DFT results

crystal, symmetry, case, method, result, experiment
Hf₂TlC MAX phase, -, "uniaxial [0001] strain of +3%, laterally clamped", HSE12s, DOS within ~0.2 eV of EF 0.180 states/eV per atom, -
HfPdAgAl, F4̄3m, -, HSE, DOS within ~0.2 eV of EF 0.290 states/eV per atom; mean carrier speed at the Fermi energy 6.512 10⁵ m/s; Voigt–Reuss–Hill shear modulus 30.68 GPa; Hill Young's modulus EH 85.99 GPa; C11 161.4 GPa; C12 137.6 GPa, -
Cu2Sb-type manganese aluminum germanide, P4/nmm, -1% [100] uniaxial strain, HSE, DOS within ~0.2 eV of EF 0.265 states/eV per atom; spin polarization near the Fermi level -14.48 %; largest atomic spin magnetic moment 3.827 Bohr magnetons, "unstrained MnAlGe (P4/nmm): ordered moment = 1.4 μB (powder, for Mn, neutron diffraction)"
BaAgAl₆, P4/mmm, using the BaAgZn₆ cell parameters, HSE, DOS within ~0.2 eV of EF 0.210 states/eV per atom, -